* InN (P4₂/mnm): M06-SX calculated bandgap energy 0.9 eV; vs experiment: InN (phase not stated): band gap 0.7 eV (typical value)
* Ag₄ZnIn₂ (C2/m): DFT-LDA calculated bandgap energy 0.0 eV
* ordered Mg₀.₂Zn₀.₈Zr (P4/mmm), (101) surface, 13.0 Å film: HSE06 hybrid DFT calculated bandgap energy 0.0 eV
* Ni₅Sn₃ (Cmmm): HSE03 calculated bandgap energy 0.0 eV
* ordered In₀.₈Ga₀.₂As (I4̄), (100) surface, 19.0 Å film: WC calculated bandgap energy 0.7 eV; vs experiment: In0.8Ga0.2As (alloy, F-43m): band gap 0.51 eV (film, 300 K, direct; epitaxial single crystal on (100) GaAs, n = 1e17-1e18 cm-3, electroreflectance)
* TaPd₃ (Pmmn), (100) surface, 9.1 Å film: HISS calculated bandgap energy 0.0 eV
* Mn3Fe3Ni4 (P4/mmm), (110) surface, 6.9 Å film: HSE06 hybrid DFT calculated bandgap energy 0.0 eV
* Y₂PdAuAl₄ (Amm2), (010) surface, 4.3 Å film: HSE06 hybrid DFT calculated bandgap energy 0.0 eV
* CuSbSe (Pmn2₁), (100) surface, 3.8 Å film: HSE03 calculated bandgap energy 0.6 eV
* MgTiZn (P4/nmm), (100) surface, 7.9 Å film: HSE06 hybrid DFT calculated bandgap energy 0.0 eV
* ordered GaP₀.₅As₀.₅ (P1̄): HISS+SOC calculated bandgap energy 0.0 eV; vs experiment: GaP0.5As0.5 (alloy, F-43m): band gap 2.0 eV (300 K)
* CaCo₂As₂ (P4/nmm), (100) surface, 4.0 Å film: optPBE-vdW calculated bandgap energy 0.0 eV
* Ti5Rh4Pt (P4/mmm), (101) surface, 11.4 Å film: HSE06 hybrid DFT calculated bandgap energy 0.0 eV
* LaAu₂GaSn (P4/nmm): HISS+SOC calculated bandgap energy 0.0 eV
* Cu₂ZrSSeTe (C2/m), (001) surface, 7.0 Å film: HSE06 hybrid DFT calculated bandgap energy 1.0 eV
* LaPdGaAl (R3m), (112̄0) surface, 8.5 Å film: HSE06 hybrid DFT calculated bandgap energy 0.0 eV
* Y2GaSi2 (Immm), (100) surface, 4.0 Å film: HSE06 hybrid DFT calculated bandgap energy 0.0 eV
* TiPdGe (P6₃mc), (112̄0) surface, 8.4 Å film: HSE06 hybrid DFT calculated bandgap energy 0.0 eV
* La₆CuSe₅ (C2/m), (010) surface, 19.1 Å film: HSEsol calculated bandgap energy 0.0 eV
* CdSn5S6 (C2/m): B3LYP calculated bandgap energy 1.1 eV
* PtB (P3̄m1), (101̄0) surface, 15.9 Å film: DFT (PBEsol) calculated bandgap energy 0.0 eV
* full-Heusler Co₂MnGa: DFT (PBEsol) calculated bandgap energy 0.0 eV; vs experiment: band gap 0 eV (L2_1 full Heusler, metallic, no gap)
* Cd3Hg2S4Te (Imm2), (010) surface, 8.5 Å film: HSE06 hybrid DFT calculated bandgap energy 1.3 eV
* SrCa₂Ir (Cmcm), (001) surface, 4.6 Å film: r²SCAN+SOC calculated bandgap energy 0.0 eV